Calculated properties

formula & space group & system & theory & remark & result & expt. \\
\hline
Hf2ZrTi2N5 & R3m & - & PET-OMat-S (machine-learned potential) & - & volume per atom 11.0 Å^3/atom & - \\
Sm2Cr2Fe15 & R-3m & - & PBE & - & cell length a 8.371 angstrom; lattice constant c 12.45 angstrom & - \\
ordered In0.25Ga0.75Se0.75S0.25 & P3m1 & at 6 GPa & LDA & - & directionally averaged hole effective mass (harmonic mean) 0.184 mₑ & - \\
Ta2O5 & Cmmm & started as P2/m & LDA & without LO-TO splitting & highest optical phonon frequency at Γ 875 cm⁻¹ & - \\
Ge2SiN4 & Cc & +2.4% biaxial strain in the (001) plane & GLLB-SC & - & computed Eg^dir 3.634 eV & - \\
NbTi3C2Si2 & Pmm2 & +0.5% biaxial strain in the (010) plane & PBEsol & - & volume per atom 13.6 Å^3/atom & - \\
AgO4I & I-42m & -1% biaxial strain in the (001) plane & HSE06+D3(BJ) & - & computed band gap 1.59 eV & unstrained AgO4I (I41/a): optical gap = 1.69 eV (powder, direct, UV-vis diffuse reflectance) \\
ordered Mg0.2Hg0.4Zn0.4S & Imm2 & - & MACE-MPA-0 (machine-learned potential) & - & min. optical phonon freq. at Γ (imag. as negative) 28.60 cm⁻¹ & - \\
Ge2BiIn3Te8 & Pm & - & PET-OMAD-S (machine-learned potential) & doubtful: it relaxed to a cell whose proportions differ from the given one's by over 8% & volume per atom 29.0 Å^3/atom & - \\
Pt6TeSe5 & R32 & - & PBE & - & volume per atom 19.9 Å^3/atom & - \\
In3GaAl2N6 & P3m1 & P3m1 order with 0% unlike pairs & PBEsol & - & calculated density 5.847 g/cc; mean NN distance 1.978 angstrom; cell length a 3.325 angstrom; lattice constant c 32.75 angstrom & - \\
InGaAlAs3 & Imm2 & - & PBEsol & - & volume per atom 24.5 Å^3/atom & - \\
HgSiNAs & P3m1 & - & PBE & - & volume per atom 19.4 Å^3/atom & - \\
MgW & Cmmm & - & PBEsol & - & volume per atom 16.6 Å^3/atom & MgW (P2/c): volume = 32.58 Å³/atom (diffraction) \\
L10 NiCu & P4/mmm & -1.6% biaxial strain in the (001) plane & EAM (force field) & - & E_strained − E_unstrained 3.664 meV atom⁻¹; average in-plane normal stress (+ tensile, − compressive) -3.312 GPa & - \\
Cs4MnAs2Cl12 & R-3m & - & SevenNet-0 (machine-learned potential) & - & volume per atom 31.7 Å^3/atom & - \\